Computed values

HSE06 predicts that a freestanding sheet of Ge2Si10H3 has a theoretical smallest direct gap of 1.833 eV.
HISS gives the (101) surface of NbMo4 in I4/m (8.6 Å film) a theoretical band gap of 0.00 eV.
PBEsol gives Zn-site Au (site 2 of 2) in Zn2Rh4MgGe in P4/mmm (1 in 8) a substitution energy of 1.18 eV.
PBEsol+DMFT predicts that TiRu2Ni in P4/mmm has a theoretical band gap of 0.00 eV.
rVV10 gives Sb2AsS2 in C2/m a volume of 25.7 Å³ per atom. As measured, it has a volume of 24.04 Å³/atom (diffraction).
SG4 gives a neutral vacant F site in RhCaAsF in P4/nmm (32-atom cell, from the pure elements) (remark: doubtful: it includes the strain energy of another functional's geometry) a formation energy of 5.55 eV.
r²SCAN gives a neutral Cs antisite on the K site in RhKCs2F6 in Fm-3m (40-atom cell) a mean outward shift of the defect site's first shell of neighbours of 0.048 Å and a largest shift of a host atom of 0.048 Å.
r²SCAN predicts that CoTa4P in I422 has a density of states within about 0.4 eV of the Fermi level of 0.564 states/eV per atom.